Simulation summary

crystal; symmetry; case; expt.; functional; remark; result
NiO6V2; P-1, no. 2; -; -; Boltzmann equation in r²SCAN+U+rVV10; -; "wave-like tunneling fraction of the lattice thermal conductivity at 300 K from the Boltzmann transport equation with r2SCAN+U 8.00 %; mean relative phonon linewidth at 300 K (BTE, r2SCAN+U) 1.50 %"
monoclinic O3Y2; -; -; "O3Y2 (Ia-3): thermal conductivity = 12.72 W/(m K) (300 K); O3Y2 (bixbyite, Ia-3): thermal conductivity = 13.6 W/(m K) (298 K)"; HSE06 hybrid DFT; -; "HSE06 lattice thermal conductivity in the a direction at 300 K from the phonon BTE 4.28 W/m-K; phononic thermal conductivity κph parallel to the crystallographic b axis at 300 K from the BTE at the HSE06 level 5.29 W/m-K; κL along c at 300 K (HSE06, phonon BTE) 3.96 W/m-K; Λ50 at 300 K (phonon BTE, HSE06) 31.8 nm; HSE06-BTE average κ_lat at 300 K with no isotope scattering 4.52 W/m-K; proportion of heat-carrying phonon scattering due to 4-phonon interactions at 300 K (Peierls-Boltzmann equation, HSE06 hybrid functional) 10.0 %"
AuGe2; Pnnm, no. 58; -; -; r2SCAN meta-GGA; -; "shear modulus 24 GPa; Young's modulus 66 GPa"
As2OS2; P-1, no. 2; (20-1) face; -; r²SCAN+rVV10; may be polar; surface energy 0.29 J m⁻²
C5Ti4W; R-3m, no. 166; -; -; r2SCAN meta-GGA; -; E_f -0.80 eV/atom
AsN9; P21/c, no. 14; -; -; r2SCAN meta-GGA; -; calculated minimum vertical gap between the valence and conduction bands 3.71 eV
Bi2Ca2OSr2; I4/mmm, no. 139; -; -; G₀W₀@r²SCAN; -; "hole Fermi-surface complexity factor from one-shot GW 1.4; G0W0 hole effective mass along the lightest direction 0.19 mₑ; G0W0 hole effective mass along the heaviest direction 1.45 mₑ; assured G₀W₀ valence-band complexity factor 1.4; assured m*_DOS,h (G₀W₀) 0.34 mₑ"
CdInLiSe3; Cm, no. 8; -; -; r²SCAN+rVV10 with independent particles and HSE06's gap, where absorption reaches 1 per μm; -; photon energy at which the absorption coefficient reaches 1 μm⁻¹ 2.16 eV
Sc2Rh3In; P-3m1; (10-13) surface; -; r2SCAN meta-GGA; -; electron work function 3.88 eV
Ca2GeSe2S2; Ama2; -; -; a thermal average over PBEsol's bands (fitted to HSE06's, with spin-orbit coupling); -; "electron conductivity effective mass (HSE06) 0.504 mₑ; HSE06 hole conductivity mass m*_cond 1.174 mₑ"
Ba2Cu7(AsO4)6; P-1; -; -; r²SCAN+U; without scattering by spins; "κph,a (300 K, r2SCAN+U BTE) 2.22 W/m-K; b-axis lattice thermal conductivity κl at T = 300 K from Boltzmann transport theory at the r²SCAN+U level 1.59 W/m-K; c-axis lattice thermal conductivity at 300 K from the Boltzmann transport equation with r2SCAN+U 2.05 W/m-K; maximum directional κL at 300 K from the r2SCAN+U phonon Boltzmann transport equation 2.34 W/m-K; orientation-averaged κph at 300 K with all elements monoisotopic (Boltzmann transport, r2SCAN with a Hubbard U correction) 1.96 W/m-K"
Ag3Hg2In3Te8; P-4, no. 81; -; -; r2SCAN meta-GGA; -; r2SCAN high-frequency relative permittivity 11.26
YbCd; Pm-3m; -; -; r2SCAN meta-GGA; -; "shear modulus 24 GPa; Young's modulus 60 GPa"
La3Pd5; Cmcm; -; -; phonons alone in r²SCAN, at 300 K; -; r2SCAN electron mean free path at 300 K 4.3 nm
Pd4PrSb2; P42/mnm, no. 136; (110) face; -; r2SCAN meta-GGA; -; surface energy 1.05 J m⁻²
Al2Fe3V; P-3m1, no. 164; -; -; r2SCAN meta-GGA; the magnetic order is undecided; net magnetization 0.00 μB per atom
SrZrTeO6; P312; -; -; Boltzmann equation in r²SCAN; -; "Wigner coherence term as a fraction of the total lattice thermal conductivity at 300 K (r2SCAN, Boltzmann transport) 2.96 %; ratio of largest to smallest principal lattice thermal conductivity at 300 K from the phonon Boltzmann equation at the r²SCAN level 1.76; smallest principal value of the lattice thermal conductivity tensor at 300 K from the Boltzmann transport equation with r²SCAN 3.43 W/m-K; r2SCAN Boltzmann-equation mean phonon linewidth relative to frequency at 300 K 1.47 %; isotropic average of the lattice thermal conductivity at 300 K at the r2SCAN level 5.18 W/m-K"
MgO3Zr; R3c, no. 161; -; -; r2SCAN meta-GGA; -; calculated energy gap 5.30 eV
B6Cr2V3; Cmmm, no. 65; (111) face, spin-unpolarized; -; DFT (PBEsol); -; surface energy 3.29 J m⁻²
Heusler AlCu2Ti; -; -; -; linear response in r²SCAN; -; λe-ph 0.28
CuInMg2Se4; I-4, no. 82; -; -; r²SCANh; -; net magnetization 0.00 μB per atom
BaBi2OSr3; I4mm, no. 107; -; -; strained cells' levels (r²SCAN, without spin-orbit coupling); -; valence-band deformation potential 2.7 eV
pirquitasite (Ag2S4SnZn); I-4, no. 82; -; -; HSE06 hybrid DFT; -; "HSE06 conduction-band complexity factor 0.9; minimum eigenvalue of the electron effective mass tensor at the HSE06 level 0.19 mₑ; maximum eigenvalue of the electron effective mass tensor at the HSE06 level 0.20 mₑ; minimum vertical separation between the two lowest conduction bands near the CBM (HSE06) 1.96 eV; assured HSE06 conduction-band complexity factor 0.9; assured electron density-of-states effective mass (HSE06) 0.19 mₑ"
Ca3ZnO4; Cm; -; -; r2SCAN meta-GGA; -; volume per atom 15.3 Å³ per atom
Li5Cu2Ni3O10; P-1; -; -; r2SCAN meta-GGA; -; "shear modulus 80 GPa; Young's modulus 201 GPa"
Br6Cs2InMg; Fm-3m, no. 225; -; -; r²SCAN+rVV10; -; "ρ 4.42 g/cc; decomposition energy ΔEd (compound minus competing phases) 70 meV atom⁻¹; energy of cohesion 3.09 eV/atom; density of states at the Fermi level 0.23 per eV per atom"
chalcopyrite CuGaSe2; I-42d, no. 122; -; -; r²SCAN's bands fitted to HSE06's (with spin-orbit coupling); -; input bandgap (HSE06+SOC) 1.30 eV
Ag2CaGeS4; P-42m, no. 111; -; -; r2SCAN meta-GGA; -; "ρ 3.92 g/cc; decomposition energy ΔEd (compound minus competing phases) 92 meV atom⁻¹; energy of cohesion 3.70 eV/atom"
Ba2CuSi2O7; P-421m; -; -; r²SCAN+U; -; "ρ 4.59 g/cc; decomposition energy ΔEd (compound minus competing phases) 15 meV atom⁻¹"
antiperovskite Ba3SnO; Pm-3m; -; -; r2SCAN meta-GGA; -; "ρ 5.55 g/cc; decomposition energy ΔEd (compound minus competing phases) -58 meV atom⁻¹; energy of cohesion 4.07 eV/atom; density of states at the Fermi level 0.02 per eV per atom"
GePtSc2; Fm-3m, no. 225; -; -; r2SCAN meta-GGA; -; "Ep,mid/Ep,max of the three principal plasma energies 1; planar-surface αs 47 %; T_vis (daylight, 10 nm thick film) 40 %; −ε1/ε2 at 633 nm 0.00; power reflection coefficient at 633 nm 40 %; reflectance difference between polarizations at 633 nm 0 points"
PbTa2O6; C2/c; -; -; r2SCAN meta-GGA; -; "phononic thermal conductivity κph parallel to the crystallographic a axis at 300 K from the BTE at the r2SCAN level 3.01 W/m-K; lattice thermal cond. κ_latt ∥ b (T = 300 K, r2SCAN, Boltzmann eq.) 4.37 W/m-K; lattice thermal conductivity κL in the c direction at 300 K from the phonon BTE with the r2SCAN functional 5.02 W/m-K; MFP below which phonons contribute 50% of κ_lat at 300 K (r²SCAN, BTE) 34.2 nm; mean κ_lat at 300 K with no phonon–isotope scattering (r2SCAN phonon BTE) 4.15 W/m-K; relative weight of four-phonon processes in the scattering of heat-conducting phonons at 300 K (r2SCAN Boltzmann transport) 6.8 %"